Calculated properties

Compound, Space group, System, Functional, Remark, Result, observed
B3N2As, P3m1, -, BEEF-vdW, -, D(E) averaged from about 0.2 eV below to about 0.2 eV above EF 0.083 states/eV per atom, -
Na4PdPtH4, "Cmmm, No. 65", -, PET-MAD-S 1.6 (machine-learned potential), -, polycrystalline shear modulus in the Voigt-Reuss-Hill approximation 16.84 GPa; E_VRH 42.51 GPa; Hill-averaged Poisson ratio 0.262; isotropic aggregate VP 3.332 km/s; polycrystalline transverse sound velocity 1.892 km/s; Debye temperature derived from elastic moduli 259.6 K, -
Mg4SSe2Te, "P-4m2, No. 115", -, PBEsol, -, bulk modulus K 47 GPa, -
KTaAs2, "I-42d, No. 122", "biaxial ε∥ = +1.6%, (001) plane", DD-r2SCANH, -, computed band gap 1.10 eV, -
BaMgC2O6, R-3, -, HSE06, -, volume per atom 12.3 Å^3/atom, BaMgC2O6 (R32): volume 12.21 Å³/atom (diffraction)
SrCa3Pt6Cu2, R3m, -, PET-OMat-S (machine-learned potential), -, "polycrystalline shear modulus in the Voigt-Reuss-Hill approximation 47.79 GPa; E_VRH 125.1 GPa; Γ-point frequency of the computational cell's topmost phonon branch 226.8 cm^-1; E_mix (ref. Ca2Pt3Cu and Sr2Pt3Cu, both R-3m) 4.655 meV atom⁻¹; Hill-averaged Poisson ratio 0.309; isotropic aggregate VP 3.955 km/s", -
InAlSe2, "Cc, No. 9", -, PBEsol, doubtful: it relaxed to a cell whose proportions differ from the given one's by over 8%, Debye temperature derived from elastic moduli 195.8 K, -
Ga3AlSb3As, "Cm, No. 8", -, r2SCAN, -, computed direct band gap 0.148 eV, -